1. CdHg2Zn2S5 (Imm2), +1.5% biaxial strain in the (010) plane: mBJ electron effective mass m* 0.23 m0
2. CuSbBr4 (P2/m): r2SCAN (remark: doubtful) electron effective mass m* 0.34 m0
3. MgZrO3 (Cm), -3.6% biaxial strain in the (001) plane, other dimensions held: r2SCAN (remark: doubtful) electron effective mass m* 1.37 m0
4. GeZrN2 (R-3m): optB88-vdW (remark: doubtful: the gap is so narrow that the bands may be inverted) electron effective mass m* 0.69 m0
5. trigonal AlIn2N3 (P-3m1), uniaxially strained by +2.4% along [11-20], zero transverse strain: PBE electron effective mass m* 0.12 m0
6. monoclinic ordered Zr0.5Ti0.5Cl4 (P2): r²SCAN+D3(BJ) (remark: doubtful) electron effective mass m* 5.64 m0
7. orthorhombic Si2ZrO6 (Immm): PBEsol electron effective mass m* 0.50 m0
8. Al2PAs (P-4m2): r2SCAN (remark: doubtful) electron effective mass m* 0.33 m0
9. rhombohedral Al4C3, (11-20) biaxial strain, ε∥ = +3.6%, ε⊥ = 0: WC (remark: doubtful) electron effective mass m* 0.32 m0
10. rhombohedral Fe3CrO6 (R3): PBEsol (remark: doubtful: the gap is so narrow that the bands may be inverted) electron effective mass m* 2.73 m0
11. monoclinic SiGe2N4 (P2_1/m): PBEsol electron effective mass m* 0.33 m0
12. rhombohedral LiSbO2 (R-3m): PBE electron effective mass m* 0.38 m0
13. monoclinic NaH4GaO4 (P2/m): PBE+D3 electron effective mass m* 0.43 m0
14. orthorhombic HgCsSbSe3 (Cmc2_1): LDA electron effective mass m* 0.19 m0
15. monoclinic ordered Hf0.5Zr0.5O2 (Pc), at 16 gigapascals: r2SCAN (remark: doubtful) electron effective mass m* 0.94 m0
16. orthorhombic AlBN2 (Pmm2): rSCAN electron effective mass m* 0.48 m0
17. orthorhombic GeO (Cmc2_1), at 1 gigapascals: GLLB-SC electron effective mass m* 0.39 m0
18. trigonal ordered InSe0.75S0.25 (P3m1): PBE+D3(BJ) electron effective mass m* 0.09 m0
19. epsilon-Lu2S3, -2% [11-20] uniaxial strain: PBEsol (remark: doubtful) electron effective mass m* 0.84 m0
20. PbO, nanosheet, isotropic in-plane strain of +0.5%: GLLB-SC electron effective mass m* 0.42 m0
21. monoclinic ordered SiS0.5Se1.5 (C2): WC electron effective mass m* 0.51 m0
22. Mg3ZnS3Se (Pmm2), -3% biaxial strain in the (001) plane: PBEsol electron effective mass m* 0.22 m0
23. antiferrodistortive TiSrO3, (001) in-plane biaxial strain of -1%: LDA electron effective mass m* 0.58 m0 [measured: unstrained TiSrO3 (I4/mcm): electron mass 1.5 m_e (single crystal, quantum oscillations)]
24. AlH3 (R-3c), -1% uniaxial strain along [0001]: PBE electron effective mass m* 0.31 m0
25. monoclinic SiO2 (Cc), -2.4% [010] uniaxial strain: PBEsol electron effective mass m* 0.55 m0 [measured: SiO2 (amorphous): electron mass 0.5 m_e (film, tunnelling effective mass, thermally grown thin oxide, Fowler-Nordheim tunnelling)]
26. orthorhombic ordered Hf0.25Ti0.75O2 (Immm), +1.5% [010] uniaxial strain: GFN1-xTB (tight binding) (remark: doubtful) electron effective mass m* 1.99 m0
27. hexagonal AlBNAs (P-6m2), (0001) in-plane biaxial strain of -0.5%: PBE+D3(BJ) electron effective mass m* 0.24 m0
28. monoclinic TiHfY2O7 (Cm): PBEsol (remark: doubtful) electron effective mass m* 4.78 m0
29. monoclinic GaInAsP (Cm), (010) in-plane biaxial strain of -2%: SCAN electron effective mass m* 0.07 m0
30. orthorhombic ordered W0.25Mo0.75S2 (Imm2): r²SCAN+D3(BJ) (remark: doubtful) electron effective mass m* 0.62 m0
31. tetragonal ZnCa2O2Cl2 (I4/mmm), at 5 gigapascals: r2SCAN electron effective mass m* 0.72 m0
32. CSiO4 (C2): PBE+U electron effective mass m* 0.63 m0